Computed values

We ran r2SCAN on Co3Pt2Cu (space group C2/m) (-2.25% biaxial strain in the (001) plane) and found that its average DOS within approximately ±0.2 eV of the Fermi level is 0.643 states/eV per atom, its spin polarization near the Fermi level is -56.42 %, its largest atomic spin magnetic moment is 2.006 Bohr magnetons, its energy difference ΔE with respect to the unstrained lattice is 13.92 meV per atom and its average in-plane stress (tensile positive) is -7.907 GPa.
When trigonal Hf1 N3 Nb1 Ta1 (space group P3m1, #156) is calculated with WC, the V/N is 10.9 Å^3/atom.
When monoclinic Cd3 Mg3 Se2 Te4 (space group Cm, #8) is calculated with HSE06, the computed lowest direct band-gap energy E_dir is 2.167 eV.
When orthorhombic Cu3 Ga1 Ti2 (space group Cmmm, #65) is calculated with r2SCAN (remark: doubtful), the V/N is 13.9 Å^3/atom.
In the lab, unstrained ZnSnAs2 (I-42d) shows a volume of 25.04 Å³/atom (diffraction). We ran PBEsol on chalcopyrite zinc tin arsenide (+1.5% biaxial strain in the (001) plane) and found that its V/N is 25.4 Å^3/atom.
When MoAlOF2 (space group P4/mmm) (on the lattice of MoInOF2) is calculated with PBEsol, the average DOS within approximately ±0.2 eV of the Fermi level is 0.603 states/eV per atom and the spin polarization near the Fermi level is -15.62 %.
When rhombohedral Cu1 In1 Sn1 (space group R-3m, #166) is calculated with SOGGA11, the average DOS within approximately ±0.2 eV of the Fermi level is 0.401 states/eV per atom.
We ran r2SCAN on tetragonal Cd1 Li2 Si1 Te4 (space group I-42m, #121) and found that its elastic stiffness constant C13 is 21.80 GPa, its elastic stiffness constant C33 is 36.64 GPa, its elastic stiffness constant C44 is 13.17 GPa, its Poisson's ratio (Voigt–Reuss–Hill average) is 0.315, its longitudinal sound speed in the polycrystalline material is 3.198 km/s and its polycrystalline shear wave velocity is 1.662 km/s.